Calculated properties

Crystal & Symmetry & System & Method & Remark & Result & lab value \\
\hline
lanthanum lutetium oxide (LaLuO$_{3}$) & P3m1 & (11-20)-oriented surface, 5.6 Å thin film & AM05 & - & electron affinity 0.69 eV & - \\
scandium niobate (ScNbO$_{4}$) & C2/c & - & r2SCAN+D3(BJ) & - & calculated band gap 3.81 eV & ScNbO4 (monoclinic wolframite-type, P2/c): band gap 4.8 eV (powder, UV-vis diffuse reflectance) \\
IrCoPtAl & P4mm & (110) surface, 3.9 Å film & GGA-PBEsol & doubtful & spin polarisation near the Fermi level -40.69 % & - \\
MgHfAs$_{2}$ & R3m & (11-20)-oriented surface, 3.8 Å thin film & BEEF-vdW & - & electron affinity 4.59 eV & - \\